Calculations on rock-salt BaSe (Fm-3m) with PBEsol yield a static dielectric constant ε_0 of 14. Experimentally, BaSe (Fm-3m) has a static permittivity of 10.7.